Simulation summary

[rev-vdW-DF2] alpha-PbO, two-dimensional crystal, 2 layers: average nearest-neighbor distance = 2.338 Å, geometric thickness (center to center of the outermost atoms) = 7.550 Å, average interlayer distance d = 5.143 Å
[DFT (PBEsol)] In2S3 (P61, no. 169), Ga at the In position (Ga_In) (5-fold site), 1 in 12: substitutional energy = -0.05 eV
[DFT (LDA)] In (Im-3m) (remark: doubtful): DOS within ~0.4 eV of E_F = 0.470 states/eV per atom
[PET-MAD-S 1.6 (machine-learned potential)] Pd (Im-3m, no. 229): V/N = 15.1 Å3/atom; vs lab value: Pd (Fm-3m): volume 14.71 Å³/atom (diffraction)
[DFT (PBE)] MgCr2O4 (I41/amd, no. 141), neutral Cr-on-Mg antisite (Cr_Mg), 28-atom cell: total spin magnetic moment of the cell = 4 Bohr magnetons, max. atomic spin moment m_s = 3.342 Bohr magnetons
[HSE06@PBE] Al2SiO5 (Cmcm), (001) surface, 13.6 Å film: EA = 2.34 eV
[optB88-vdW] MnBi2Te4 (R-3m, no. 166), two-dimensional crystal, 1 layer: cleavage energy E_cl = 0.33 J/m²
[DFT (r2SCAN)] Zn4SnSiO8 (F-43m): average electron effective mass = 0.27 m_e
[PBE+D3(BJ)] SnPtS4 (P-3m1, no. 164), under +2% of biaxial strain in the (0001) plane: lattice parameter a = 3.687 Å, unit cell dimension c = 10.32 Å
[DFT (PBE)] MoSTe (Cm, no. 8): theoretical lowest direct bandgap = 1.131 eV
[PET-OMat-S+D3(BJ) (machine-learned potential)] Sn2SSe3 (Cm, no. 8): G_Hill = 19.03 GPa, Hill-averaged Young's modulus = 48.78 GPa, isotropic Poisson ratio (VRH) = 0.282
[DFT (PBE)] face-centered cubic Au: DOS within ~0.4 eV of E_F = 0.301 states/eV per atom, isotropically averaged Drude plasma energy = 8.975 eV, ρ_0λ averaged over transport directions = 8.358 10⁻¹⁶ Ω m²; vs lab value: plasma energy 9 eV (approximate, Drude plasma energy)
[DFT (LDA)] Ti4NbReIr2 (R-3m, no. 166), neutral Re-on-Ir antisite (Re_Ir), 32-atom cell: mean radial shift ⟨Δr⟩ of the defect's first neighbours (negative if inward) = 0.000 Å, largest displacement magnitude among host-lattice atoms = 0.009 Å
[PBE+D3(BJ)] (100)-oriented CuSe2 surface (Pnnm, no. 58), 5.0 Å film: work function = 5.04 eV
[r2SCAN+D3(BJ)] WAsBr (P63mc, no. 186), two-dimensional crystal, 1 layer: ΔH_f = 0.02 eV/atom
[DFT (PBEsol)] (001)-oriented AlGaP2 surface (Pmmn, no. 59), 21.6 Å film: E_surf = 0.68 J/m²
[PET-OMat-S+D3(BJ) (machine-learned potential)] Zn2SSe (R3m), Cl substituting for S (site 2 of 2), 1 in 8: substitutional energy = 0.67 eV
[DFT (PBEsol)] (11-20)-oriented MoRh surface (P-6m2, no. 187), 6.9 Å film: average nearest-neighbor distance = 2.610 Å, film thickness (nucleus to nucleus) = 5.258 Å, shortest interatomic contact = 2.599 Å
[WC] (11-20)-oriented CoAg surface (R-3m, no. 166), 4.1 Å film: DOS within ~0.2 eV of E_F = 1.161 states/eV per atom, degree of spin polarisation around E_F = -72.05 %, max. atomic spin moment m_s = 1.989 Bohr magnetons
[PBE0@PBE] (010)-oriented LaYO3 surface (P21/m, no. 11), 7.6 Å film: ionization potential = 5.88 eV
[DFT (r2SCAN)] InGa2PAs2 (Cm), Ge substituting for P, 1 in 5: lattice parameter a = 7.040 Å, lattice constant b = 12.21 Å, unit cell dimension c = 4.060 Å, mean dopant-site bond length (CN = 4) = 2.487 Å, ΔV_atom/V_atom = 0.824 %
[AM05] CoAuCuIn (F-43m) (remark: doubtful): V/N = 14.7 Å3/atom
[WC] (110)-oriented zinc-blende SiGe surface, 9.9 Å film, hydrogen-capped: ionization potential = 4.52 eV
[DFT (PBE)] Mo (Im-3m, no. 229), Pb on a lattice site (Pb_Mo), 6.25% Pb: DOS within ~0.4 eV of E_F = 0.664 states/eV per atom